DFT results

face-centered cubic argon; PET-OMAD-S+D3(BJ) (machine-learned potential); volume: 39.0 Å³/atom
Ti3IrCo2 (space group P-3m1), uniaxial [1-100] strain of +2%; MACE-MPA-0 (machine-learned potential); volume: 14.0 Å³/atom
ordered Bi2Se1.5Te1.5 (space group R3m), uniaxial [11-20] strain of +2.4%; rev-vdW-DF2; volume: 32.0 Å³/atom
TiNi2Al (space group P4/mmm); BEEF-vdW; volume: 13.1 Å³/atom
BaAuP (space group P-6m2), uniaxial [0001] strain of +1%; DFT (LDA); volume: 24.6 Å³/atom
Mo4GaGeC2 (space group P-6m2), uniaxial [0001] strain of -1.5%; DFT (PBEsol); volume: 13.0 Å³/atom
B2 NiTi (space group Pm-3m), at 8 GPa; r2SCAN-L; volume: 12.9 Å³/atom; vs measured: NiTi (P21/m) at ambient pressure: volume 13.68 Å³/atom (diffraction)
NbSi7C8 (space group P3m1); DFT (PBEsol); volume: 10.8 Å³/atom